DFT results

At the HSE06 hybrid DFT level, orthorhombic niobium dioxyfluoride (Ima2) shows a calculated smallest direct gap of 3.74 eV and a calculated Eg (with SOC) of 3.73 eV. Measurements on NbO2F (alloy, Pm-3m) find a band gap of 3.1 eV (diffuse reflectance) and a band gap of 3.29 eV (UV-vis diffuse reflectance).
At the HSE06 hybrid DFT level, orthorhombic Sr₃CoTaO₇ (Fmm2) shows a calculated smallest direct gap of 2.54 eV and a calculated Eg (with SOC) of 1.93 eV.
At the r2SCAN meta-GGA level, monoclinic Ca₃ThZr₂N₆ (C2/m) shows a calculated smallest direct gap of 1.30 eV and a calculated Eg (with SOC) of 1.15 eV.
According to HSE06 hybrid DFT, rhombohedral AgFeO₃ (R3̄) has a calculated smallest direct gap of 0.51 eV.
At the HSE06 hybrid DFT level, hexagonal Pb₅V₃O₁₂Cl (P6₃/m) shows a calculated smallest direct gap of 4.12 eV, a calculated Eg (with SOC) of 3.68 eV and a calculated Eg^dir (with SOC) of 3.90 eV. In the lab, it shows a band gap of 2.99 eV (powder, diffuse reflectance).
According to r2SCAN meta-GGA, KBeAmF6 (P21/m) has a calculated smallest direct gap of 0.91 eV and a calculated Eg (with SOC) of 0.57 eV.
At the r2SCAN+U level, monoclinic Li₂FeP₂O₇ (C2/c) shows a calculated smallest direct gap of 3.50 eV.
At the HSE06 hybrid DFT level, tetragonal Cs₂Hg₂MnCl₄ (I4/mmm) shows a calculated smallest direct gap of 2.47 eV and a calculated Eg (with SOC) of 2.23 eV.